First-principles data

r2SCAN meta-GGA gives the (101) surface of BaIn2Te4 (space group P4/nbm) (8.1 Å film) an electron affinity χ of 3.96 eV.
OFR2 gives neutral interstitial nitrogen (N_{i}) in In4CuPd15 (space group P4/mmm) (40-atom simulation cell, with respect to the elemental phases) (remark: doubtful: it includes the strain energy of another functional's geometry) a formation enthalpy of 1.07 eV.
r2SCAN+rVV10 gives the (110) surface of Al4Ni2PtRu (space group P4mm) (8.5 Å thick film) a work function of 4.93 eV.
DFT (PBEsol) gives ordered Ba0.5Sr0.5TiO3 (space group Imm2) a ρ of 5.644 g/cc, an average nearest-neighbor distance of 2.069 Å, a cell parameter a of 5.581 Å, a lattice parameter b of 7.854 Å, a lattice constant c of 5.593 Å and a mean separation ⟨d⟩ between barium and its 12 closest neighbors of 2.789 Å.
N12 gives a 2D sheet of ScSbSe2Te (space group Cm) (1L) (remark: doubtful: it includes the strain energy of another functional's geometry) an E_form of -0.81 eV per atom.
r2SCAN meta-GGA predicts that chlorine substituting for selenium (Cl_{Se}) (site 1 of 4) in ordered Mg0.25Cd0.75Se0.5Te0.5 (space group P3m1) (on 1 of 12 sublattice sites) (remark: doubtful: the moment doesn't fit the electron count, so bands are partly filled on this k-mesh) has a net μ_spin per cell of 0.556 Bohr magnetons and a maximum local spin moment of 0.035 Bohr magnetons.
HSE06 hybrid DFT predicts that GaYN2 (space group P3m1) has a theoretical minimum direct energy gap of 2.343 eV.
TPSS predicts that a sheet of GeSe (space group R-3m) (3 layers) (remark: doubtful) has an IP of 3.92 eV. When GeSe (orthorhombic (GeS-type, Pnma)) is measured, the ionisation energy is 5.47 eV (photoemission).